First-principles data

According to PBE, a (001) slab of monoclinic PbSeO$_{3}$ (#11) (19.2 Å thick layer) has an EA of 2.66 eV. At the PBEsol level, a (100) slab of tetragonal NiPd$_{2}$RuGe$_{2}$ (#129) (3.6 Å thick layer) shows a near-Fermi-level density of states (DOS, window half-width ≈ 0.2 eV) of 0.988 states/eV per atom. According to PBE, Sb incorporated on the Sn sublattice in rhombohedral SnLa$_{2}$CaO$_{6}$ (#148) (1-in-4 replacement) has a cell spin magnetic moment of 0.936 μ_B and a maximum local spin moment of 0.234 μ_B. At the PBE level, the (11-20) surface of Rb2PdC2 (P-3m1) (5.3 Å film) shows a theoretical E$_{g}$^dir of 1.069 eV. In experiments on bulk Rb2PdC2 (P-3m1), the smallest direct gap is 2.77 eV (powder, diffuse reflectance). According to PBEsol, Al substituting for Hg in stannite Cu2HgGeS4 (I-42m) (under +1.5% of biaxial strain in the (001) plane, 1 in 4) has a cell length a of 5.539 Å, a lattice parameter c of 10.19 Å, an average nearest-neighbor distance at the 4-coordinate dopant site of 2.307 Å and an atomic volume change ΔΩ/Ω$_{0}$ of -0.525 %. According to r2SCAN, tetragonal Th$_{2}$SiGeO$_{8}$ (#119) has a harmonic mean of the directional hole effective masses of 1.430 m0, an isotropic shear modulus μ (Hill approximation) of 57.52 GPa, a Young's modulus E in the Hill approximation of 155.3 GPa, a ΔE$_{mix}$ vs. I41/amd ThGeO$_{4}$ and I41/amd ThSiO$_{4}$ of 4.719 meV/atom, a VRH Poisson's ratio of 0.350 and a longitudinal acoustic velocity (polycrystalline average) of 6.019 km/s. According to PBE+D3, a neutral vacant S site in a sheet of GaS (36-atom host supercell) has an EA of 4.80 eV. At the PBE0@PBE level, BaSr7Zn4S12 (Pm) shows a theoretical bandgap energy of 4.10 eV.